First-principles data

K2NiF4-type Ca2GeO4 [I4/mmm], at 10 GPa by PBEsol → length of lattice vector a 3.657 Å, cell parameter along the c axis 11.47 Å, ρ_calc 4.692 g cm⁻³, average nearest-neighbor distance ⟨d_NN⟩ 1.944 Å, smallest first-neighbour distance of oxygen 1.829 Å, longest O–neighbour distance in the first coordination sphere 1.880 Å; vs lab value: Ca2GeO4 (K2NiF4 type, I4/mmm) at ambient pressure: a = 3.7, c = 11.88 Å (298 K, X-ray powder diffraction), density 4.42 g/cm³ (298 K, X-ray density, X-ray powder diffraction)
Hf2ZrSe6 [P-3m1], (0001) biaxial strain, ε = +1.6% by PBE+D3(BJ) → ε_⊥ (normal to the (0001) plane) -0.642 %
cubic perovskite potassium metatantalate, input structure in space group P4/mbm by MACE-MPA-0 (machine-learned potential) → volume per atom 13.1 Å³/atom; vs lab value: volume 12.69 Å³/atom (298 K, diffraction)
Zr2WMoS8 [P3m1] by r²SCAN+rVV10 (remark: doubtful) → density of states within about 0.4 eV of the Fermi energy 0.131 states/eV per atom
RbLaF4 [R-3m], +1.6% biaxial strain in the (0001) plane by optB88-vdW → volume per atom 19.5 Å³/atom; vs lab value: unstrained RbLaF4 (Pnma): volume 16.84 Å³/atom (295 K, diffraction)
In3As2Sb [P3m1] by PET-OMat-S (machine-learned potential) → volume per atom 31.9 Å³/atom
CaZnO2 [P-4m2] by PBE → directionally averaged hole effective mass (harmonic mean) 2.289 mₑ, G_Hill 26.32 GPa, Hill-averaged Young's modulus 72.31 GPa, elastic constant C11 166.5 GPa, elastic constant C12 67.39 GPa
zinc tin nitride [P-6m2] by rVV10 (remark: doubtful) → average v_F 2.759 10⁵ m/s
titanium(IV) oxide [P3221], (11-20) biaxial strain, ε = +2.4% by r2SCAN (remark: doubtful) → directionally averaged hole effective mass (harmonic mean) 1.722 mₑ; vs lab value: unstrained TiO2 (anatase, I41/amd): hole mass 0.8 m_e
LaPd5 [P6/mmm], keeping the LaNi5 lattice by PBE → theoretical E_gap 0.00 eV
Eu2Cd2SiP [Pmmn] by PBE+U → highest spin moment of any atom 6.780 μ_B
double perovskite Ba2ZnMoO6 by PBEsol → lowest zone-center optical phonon frequency (negative if imaginary) 107.5 cm-1, average ε_∞ 5.427, directionally averaged long-wavelength refractive index 2.329, linear birefringence (e-ray index minus o-ray index) 0.000
In3Ga3NSb5 [Cm] by PBE → volume per atom 29.1 Å³/atom
NaLiCrO4 [Cmcm] by PBEsol → longest Li–neighbour distance in the first coordination sphere 2.058 Å
Mg4SnSiO8 [F-43m] by MACE-MPA-0+D3(BJ) (machine-learned potential) → polycrystalline longitudinal sound velocity 8.176 km s⁻¹, shear sound speed (polycrystalline) 4.507 km s⁻¹, Debye temperature from elastic constants 681.4 K
rutile-type calcium dibromide [P42/mnm], +2% strain along the [110] axis, no transverse cell relaxation by PBEsol (remark: without LO-TO splitting) → highest Γ-point phonon frequency 209 cm-1
AlNbZr2H6 [Amm2], pressure: 1.5 GPa by PBE → density of states within about 0.2 eV of the Fermi energy 0.301 states/eV per atom
scheelite strontium tungsten oxide [I41/a], pressure: 8 GPa by HSE06 → theoretical minimum direct band gap 5.837 eV
L10 NiFe [P4/mmm], (001) biaxial strain, ε = -4.5% by PBEsol → length of lattice vector a 2.355 Å, cell parameter along the c axis 3.688 Å, ρ_calc 9.295 g cm⁻³, average nearest-neighbor distance ⟨d_NN⟩ 2.355 Å, smallest first-neighbour distance of nickel 2.355 Å, longest Ni–neighbour distance in the first coordination sphere 2.485 Å; vs lab value: unstrained NiFe (tetrataenite, P4/mmm): density 8.28 g/cm³; unstrained NiFe (tetrataenite, tetraauricupride type, P4/mmm): a = 2.533, c = 3.582 Å (primitive tetragonal cell, Z=1)
Sn2CO2 [I-4m2], pressure: 6 GPa by HSE06@PBE → theoretical minimum direct band gap 1.602 eV
Cu2H [C2/m] by optB86b-vdW → density of states within about 0.2 eV of the Fermi energy 0.157 states/eV per atom, average v_F 9.464 10⁵ m/s
CdSiN2 [P3m1] by PET-OMAD-S (machine-learned potential) (remark: without LO-TO splitting) → highest Γ-point phonon frequency 1064 cm-1
SnSi3 [Pm], keeping the GeSi3 lattice by PBEsol → lowest zone-center optical phonon frequency (negative if imaginary) -39.86 cm-1
Mn4InAlB4 [Cmmm], spin-polarized, FM by WC → net magnetic moment μ 0.08 Bohr magnetons per atom
Ba2SnTiO6 [P4/mmm] by PBEsol (remark: doubtful) → directionally averaged hole effective mass (harmonic mean) 1.149 mₑ
Zn2SSe [P3m1], (0001) biaxial strain, ε = +1.5% by PBEsol → length of lattice vector a 3.944 Å, cell parameter along the c axis 18.91 Å, ρ_calc 4.729 g cm⁻³, average nearest-neighbor distance ⟨d_NN⟩ 2.369 Å, smallest first-neighbour distance of sulfur 2.321 Å, longest S–neighbour distance in the first coordination sphere 2.381 Å
Ti3AuC [Pm-3m] by optB88-vdW (remark: without LO-TO splitting) → highest Γ-point phonon frequency 673 cm-1
FeB-type YNi, (001) biaxial strain, ε = +1.6% by PBEsol → volume per atom 19.6 Å³/atom; vs lab value: unstrained YNi (Pnma): volume 20.34 Å³/atom (diffraction)
hafnium germanate [P-4m2] by MACE-MPA-0+D3(BJ) (machine-learned potential) → volume per atom 10.5 Å³/atom; vs lab value: HfGeO4 (I41/a): volume 10.34 Å³/atom (diffraction)
zinc-blende titanium(IV) carbide by HSE06 → theoretical minimum direct band gap 1.182 eV
Eu3Al2Ge4O14 [P321] by PBE+U → highest spin moment of any atom 6.730 μ_B
manganous sulfide [Cmc21] by PBE → volume per atom 20.7 Å³/atom; vs lab value: MnS (F-43m): volume 21.95 Å³/atom (diffraction)